Calculated properties

CrZr4 [R-3m]; r²SCAN; DOS within ~0.2 eV of EF: 0.879 states/eV per atom
ZrTiPd [P4/nmm]; MACE-MPA-0 (machine-learned potential); heat of formation: -0.46 eV atom⁻¹
AsCaMg2P [P3m1]; GGA-PBEsol; lowest ω_opt(Γ) (< 0 if imaginary): 134.5 1/cm; direction-averaged optical dielectric constant: 8.640; isotropically averaged linear thermal expansion coefficient (TEC) at 300 K: 13.05 10⁻⁶/K; linear thermal expansion coefficient perpendicular to the c axis at 300 K: 11.04 10⁻⁶/K; c-axis coefficient of thermal expansion (CTE) at 300 K: 17.09 10⁻⁶/K; thermodynamic Grüneisen parameter γth at 300 K: 1.283
gallium arsenate [I-4]; HSE06+BSE; binding energy E_bind of the lowest momentum-direct exciton: 1.398 eV; E_opt (first bright exciton): 4.503 eV; refractive index at λ = 589 nm from the Bethe–Salpeter equation: 1.703
LaPt2Y [Amm2], +1.6% (001) biaxial strain, out-of-plane dimension fixed; HSE; DOS within ~0.2 eV of EF: 0.558 states/eV per atom; ⟨vF⟩: 5.451 10⁵ m/s; energy difference ΔE with respect to the unstrained lattice: 7.493 meV atom⁻¹; average of the two in-plane principal stresses (tension taken as positive): 3.044 GPa
alpha-Si3N4 [P31c]; HSE; calculated Eg: 6.14 eV; vs experiment: optical gap 5.6 eV (powder, diffuse reflectance edge)
ordered Hf0.5Zr0.5O2 [I-4m2], P = 7.5 GPa; GGA-PBEsol; lowest ω_opt(Γ) (< 0 if imaginary): 111.5 1/cm; isotropic average of the lattice thermal conductivity tensor at 300 K: 8.426 W/(m·K); lattice thermal conductivity κ⊥ (normal to c) at 300 K: 10.77 W/(m·K); κL,c(300 K): 3.733 W/(m·K); isotropic average of the lattice thermal conductivity tensor at 300 K in the absence of isotopic disorder: 8.459 W/(m·K)
Au2GaInZn [P3m1]; PBEsol+D3(BJ) (remark: doubtful: it includes the strain energy of another functional's geometry); heat of formation: -0.13 eV atom⁻¹